Computed values

BaCu4As2 (space group Cmmm), on the lattice of BaCu4P2
functional: MACE-MPA-0 (machine-learned potential)
remark: without LO-TO splitting
top zone-centre optical mode: 233 cm-1

PbHgBr₂I₂ (space group C2/m)
functional: MACE-MPA-0+D3(BJ) (machine-learned potential)
lowest optical phonon frequency at Γ (imaginary shown as negative): 19.82 cm-1

TaMo₃CN (space group Cm)
functional: r2SCAN meta-GGA
electron-phonon coupling parameter: 0.680
electronic mean free path ℓ at 300 K: 3.438 nm

SrAl₄S₇ (space group C2/c), under uniaxial strain of +2% in the [010] direction
functional: PET-MAD-S 1.6 (machine-learned potential)
V/N: 24.7 Å3/atom

AlSiS₃ (space group P3̄1m)
functional: DFT (PBEsol)
electron effective mass m*: 0.43 mₑ

HfTiNbC3 (space group I4mm)
functional: PBEsol+DMFT
largest paramagnetic-state d-shell local moment at long times: 0.048 μB
largest instantaneous d-electron local moment: 1.643 μB
effective mass enhancement: 1.043

NbPd₂Al (space group P4/mmm)
functional: HSE06 hybrid DFT
Debye characteristic temperature from elastic data: 382.6 K

RhNiSi₄ (space group R3̄m)
functional: DFT (PBEsol)
E_form: -0.52 eV atom⁻¹

Mg2ZnCdSe4 (space group Cm)
functional: r2SCAN meta-GGA
V/N: 26.0 Å3/atom

MgZn2O3 (space group P-4m2)
functional: GW (G0W0@r²SCAN)
computed E_gap: 3.07 eV
lab value: MgZn2O3 (alloy, P63mc): band gap 3.99 eV (film, optical transmission)

K₂CdThTeS₃ (space group Pm)
functional: DFT (PBEsol)
V/N: 28.8 Å3/atom

CuZn₂GaS₄ (space group I4̄)
functional: PET-OMAD-S (machine-learned potential)
V/N: 18.7 Å3/atom
lab value: CuZn2GaS4 (I-42m): volume 19.03 Å³/atom (299 K, diffraction)

Cs₄Cd₂SnSi (space group Amm2)
functional: PET-OMat-S (machine-learned potential)
modulus of rigidity (Hill average): 5.10 GPa
isotropic Young's modulus in the Voigt–Reuss–Hill (VRH) scheme: 13.23 GPa
νH: 0.297
polycrystalline longitudinal sound velocity: 2.069 km s⁻¹
polycrystalline shear wave velocity: 1.111 km s⁻¹
Debye characteristic temperature from elastic data: 103.5 K

Pt3Cd (space group Pm-3m), +0.8% biaxial strain in the (001) plane
functional: HSE06 hybrid DFT
V/N: 16.0 Å3/atom

zinc sulphide (space group P3m1), (101̄0) plane strained biaxially by -1%
functional: Stillinger-Weber (force field)
lowest optical phonon frequency at Γ (imaginary shown as negative): 31.87 cm-1

BaSrSn2N4 (space group I-4), -0.5% uniaxial strain along [110]
functional: DSH+SOC
computed lowest direct bandgap: 2.700 eV